Calculated properties

Task: estimate the revTPSS result for ScZrRuIr (#216).
Answer: volume 17 Å³/atom

Task: estimate the r2SCAN+SOC result for HgScAu2Si2 (#187) (biaxially strained by +1.5% in the (0001) plane) (remark: doubtful).
Answer: energy relative to the unstrained cell 4.932 meV/atom

Q: What does GGA-PBEsol give for Ba2CoGa (#160) (+1% [11-20] uniaxial strain, lateral dimensions fixed)?
A: The computed band gap is 0.0 eV.

Task: estimate the GFN1-xTB (tight binding) result for 1T-PtS2 (#164) (remark: doubtful: it relaxed to a cell whose proportions differ from the given one's by over 8%).
Answer: volume 16 Å³/atom
Experiment gives PtS2 (P-3m1) a volume of 18.26 Å³/atom (diffraction).